Simulation summary

Calculations on wurtzite InAs (P63mc) (-1.2% biaxial strain in the (11-20) plane) with DFT-LDA (remark: without LO-TO splitting) yield a highest-frequency Γ mode without LO–TO splitting of 220 1/cm. When InAs (P63mc) is measured, the highest zone-centre phonon is 217.2 cm⁻¹ (nanostructure, 78 K, Raman scattering). With rev-vdW-DF2, we obtain for 1T-TiS2 (P-3m1) (+2% biaxial strain in the (0001) plane) (remark: without LO-TO splitting) a highest-frequency Γ mode without LO–TO splitting of 355 1/cm. Calculations on MoSiC2 (P3m1) (+3% biaxial strain in the (10-10) plane, other dimensions held) with r²SCAN (remark: without LO-TO splitting) yield a highest-frequency Γ mode without LO–TO splitting of 738 1/cm. Calculations on tetragonal AgNiSn (I4/mmm) with PET-OMat-S (machine-learned potential) (remark: without LO-TO splitting) yield a highest-frequency Γ mode without LO–TO splitting of 205 1/cm. With RPBE, we obtain for Mn2PtNi (Pmmm) (remark: doubtful; without LO-TO splitting) a highest-frequency Γ mode without LO–TO splitting of 268 1/cm. With r²SCAN, we obtain for InP (remark: without LO-TO splitting) a highest-frequency Γ mode without LO–TO splitting of 296 1/cm. Measurements on it find a highest zone-centre phonon of 304 cm⁻¹ (at room temperature, by Raman scattering, on a single crystal). Calculations on MoSi2-type OsAl2 ((001) in-plane biaxial strain of -0.8%) with r²SCAN (remark: without LO-TO splitting) yield a highest-frequency Γ mode without LO–TO splitting of 474 1/cm. Calculations on tetragonal ordered In0.5Ga0.25Al0.25Sb (P-4m2) with r²SCAN (remark: without LO-TO splitting) yield a highest-frequency Γ mode without LO–TO splitting of 316 1/cm. With GGA-PBEsol, we obtain for rhombohedral NaBiTi2O6 (R3) (uniaxial strain ∥ [0001]: +0.8%) (remark: without LO-TO splitting) a highest-frequency Γ mode without LO–TO splitting of 798 1/cm. Calculations on rhombohedral ScF3 (R-3c) with GGA-PBEsol (remark: without LO-TO splitting) yield a highest-frequency Γ mode without LO–TO splitting of 637 1/cm. In experiments on ScF3 (Pm-3m), the highest zone-centre phonon is 520 cm⁻¹ (powder, infrared absorption band). With MACE-MPA-0 (machine-learned potential), we obtain for PdCo3 (P-6m2) (remark: without LO-TO splitting) a highest-frequency Γ mode without LO–TO splitting of 245 1/cm. With CHGNet 0.3.0 (machine-learned potential), we obtain for tetragonal ordered W0.5Mo0.5O3 (P4cc) (biaxially strained by -1.5% in the (100) plane, cell otherwise fixed) (remark: without LO-TO splitting) a highest-frequency Γ mode without LO–TO splitting of 986 1/cm.